Simulation summary

Q: What does HSE06 give for tetragonal CaCrMnP2 (I-4m2, No. 119) (ε_biax = +1.5% in the (100) plane)?
A: The computed band gap is 0.00 eV.

Task: estimate the r²SCAN result for cubic ZrRuFePb (F-43m, No. 216) (lattice fixed to that of ZrRuFeSn) (remark: without LO-TO splitting).
Answer: highest phonon wavenumber at q = 0 (without LO–TO splitting) 228 1/cm

Q: What does r²SCAN give for orthorhombic GaAl2As2Sb (Imm2, No. 44) (ε_biax = +2.4% in the (010) plane)?
A: The cell volume per atom is 25.7 A^3/atom.

Task: estimate the r²SCAN result for gurimite (barium orthovanadate) (ε_[1-100] = -1.5%, uniaxial).
Answer: mean transverse normal strain 0.458 %

Q: What does HSE06+D3(BJ) give for gray arsenic (ε_[11-20] = -3%, uniaxial)?
A: The cell volume per atom is 20.0 A^3/atom.
When unstrained As (R-3m) is measured, the volume is 21.33 Å³/atom (78 K, diffraction).

Q: What does PBEsol give for Na2ZnSnS4 (I-42m)?
A: The ε(0) is 7.5.

Q: What does PBEsol give for BaSrBi2O2Se3 (Cm)?
A: The computed band gap is 1.25 eV.

Q: What does r²SCAN+rVV10 give for tetragonal AgCu2AlO4 (I-42m, No. 121)?
A: The maximum site-projected spin moment is 0.677 μB.

Task: estimate the PBEsol result for trigonal InAl2N3 (P-3m1, No. 164) (ε_[11-20] = +1.6%, uniaxial).
Answer: computed band gap 2.33 eV

Q: What does PBEsol give for tetragonal FrAgHgS2 (I-4m2, No. 119) (remark: doubtful: two programs disagree under PBEsol)?
A: The isotropic Poisson ratio (VRH) is 0.367, the polycrystalline transverse sound velocity is 1.101 km s⁻¹ and the Debye temperature from elastic constants is 124.5 K.

Task: estimate the PBEsol result for orthorhombic Mg3Hf2ZrO9 (Cmmm, No. 65).
Answer: lowest zone-center optical phonon frequency (negative if imaginary) -283.8 1/cm

Task: estimate the MGGAC result for monoclinic Ge2BiSbS5 (Cm, No. 8).
Answer: CBM effective mass 0.33 m_e

Task: estimate the DD-r²SCANH result for rhombohedral MgCN2 (magnesium cyanamide) (R-3m, No. 166) (ε_[0001] = +0.5%, uniaxial).
Answer: computed smallest valence-to-conduction band gap at the same k-point 7.264 eV

Task: estimate the HSE06 result for orthorhombic ordered Ta0.5Nb0.5B2 (Pmmm, No. 47) (1/1 SL).
Answer: average DOS within approximately ±0.4 eV of the Fermi level 0.279 states/eV per atom

Task: estimate the MACE-MPA-0+D3(BJ) (machine-learned potential) result for P2SSe2 (R-3m) (remark: without LO-TO splitting).
Answer: highest phonon wavenumber at q = 0 (without LO–TO splitting) 353 1/cm

Task: estimate the r²SCAN result for hexagonal TiAs (titanium arsenide) (P-6m2, No. 187) (ε_biax = -1% in the (0001) plane) (remark: without LO-TO splitting).
Answer: highest phonon wavenumber at q = 0 (without LO–TO splitting) 260 1/cm

Task: estimate the r²SCAN+rVV10 result for tetragonal Ti4W (I4/m, No. 87).
Answer: cell volume per atom 16.8 A^3/atom

Task: estimate the MACE-MPA-0 (machine-learned potential) result for tetragonal NaAlSnO4 (I-4, No. 82).
Answer: G_VRH 22.42 GPa, isotropic Young's modulus in the Voigt–Reuss–Hill (VRH) scheme 57.06 GPa, c11 78.62 GPa, c12 22.52 GPa, c13 31.93 GPa and c33 50.67 GPa

Q: What does rev-vdW-DF2 give for Ga2TeS (R3m)?
A: The computed smallest valence-to-conduction band gap at the same k-point is 0.625 eV.

Task: estimate the PET-OMAD-S (machine-learned potential) result for tetragonal ordered Ga0.8Al0.2Sb (I-4, No. 82).
Answer: G_VRH 27.00 GPa, isotropic Young's modulus in the Voigt–Reuss–Hill (VRH) scheme 68.33 GPa, c11 78.64 GPa, c12 30.22 GPa, c13 36.73 GPa and c33 72.48 GPa

Task: estimate the r²SCAN+D3(BJ) result for Y4S4TeSe (C2/m).
Answer: cell volume per atom 28.5 A^3/atom

Task: estimate the PET-OMAD-S (machine-learned potential) result for MoRu3 (Pmmn).
Answer: cell volume per atom 13.8 A^3/atom

Q: What does HSE06 give for cubic IrPdCuGa (F-43m, No. 216) (external pressure of 10 GPa) (remark: without LO-TO splitting)?
A: The highest phonon wavenumber at q = 0 (without LO–TO splitting) is 236 1/cm.

Q: What does optB88-vdW give for tetragonal K2ZnSiS4 (I-4, No. 82)?
A: The ΔE_f is -1.19 eV atom⁻¹.